First-principles data

ZrSi2O6 (C2/c) / an optimally tuned hybrid (PBE-based, with a spin-orbit correction) / computed lowest direct band gap minus fundamental band gap from the optimally tuned hybrid: 0.10 eV
GeOZr3 (Cmcm) / r²SCAN / B0: 159 GPa
(131) GaMnNi3 surface (Cmmm) / r²SCAN / specific surface energy: 2.01 J/m^2
Cs2Ga6Ge3Te14 (P-3m1) / r2SCAN+rVV10 / calculated density: 5.26 g/cc / E_hull (compound itself excluded from the hull): -42 meV/atom / cohesion energy: 3.18 eV/atom [observed: density 5.309 g/cm³ (trigonal, calculated from lattice parameters)]
Hf3O12Sc4 (P-1) / r²SCAN / mean atomic volume: 11.6 Å³/atom
Ba2O6SeSr (Fm-3m) / HSE06 / maximum directional lattice thermal conductivity κ_lat at T = 300 K (BTE with HSE06 force constants): 2.58 W/(m K)
Cd3MgS4 (P-43m) / r²SCAN / ε∞ (r2SCAN): 4.94
FeP4Si4 (P1) / r2SCAN+rVV10 / computed minimum vertical gap between the valence and conduction bands: 1.49 eV [observed: smallest direct gap 1.29 eV (powder, diffuse reflectance)]
Ca2OSb2Sr2 (I4/mmm) / r2SCAN+rVV10 / B0: 51 GPa
Cd3O11Ta6 (P-3m1) / r2SCAN+rVV10 / magnetic moment: 0.00 Bohr magnetons per atom
Nd2Pt2O7 (Fd-3m) / HSE06 / mean atomic volume: 12.7 Å³/atom [observed: volume 12.80 Å³/atom (diffraction)]
wurtzite-stannite Cu2S4SiZn, bands: hse06, direction: fastest, kelvin: 300, field: 100, length: 50, height: 0.1 / ensemble Monte Carlo (on r2SCAN's valleys corrected by HSE06, with an input set by hand) (remark: with an input chosen by hand) / Monte Carlo electron mobility along the field: 510 cm²/Vs
Si2Te (Cmcm) / r2SCAN+rVV10 / modulus of rigidity (G): 22 GPa / Young's modulus: 55 GPa
HfVCl6 (P-31c) / r2SCAN+U+rVV10 / modulus of rigidity (G): 11 GPa / Young's modulus: 28 GPa
(041) Ru5Si3 surface (Pbam) / r²SCAN / vacuum work function: 4.83 eV
zinc-blende CdSe / r2SCAN+rVV10 / a-axis lattice thermal conductivity at 300 K (r2SCAN, phonon BTE): 7.07 W/(m K) / r2SCAN lattice thermal conductivity κL in the b direction at 300 K from the phonon Boltzmann equation: 7.07 W/(m K) / lattice thermal conductivity along the c axis at 300 K (BTE, r2SCAN): 7.07 W/(m K) / phonon MFP at 50% of cumulative κL at 300 K from the Boltzmann transport equation with r2SCAN: 145.5 nm / average lattice thermal conductivity κL at 300 K without isotope scattering (Boltzmann transport equation, r2SCAN): 7.30 W/(m K) / Γ_4ph/Γ_total of heat-carrying phonons (r2SCAN+vdW, 300 K): 42.2 % [observed: CdSe (hexagonal, P63mc): thermal conductivity 6.9 W/(m K) (single crystal, along c, undoped); CdSe (hexagonal, point group 6mm, P63mc): thermal conductivity 6.2 W/(m K) (single crystal, in the basal plane, 293 K)]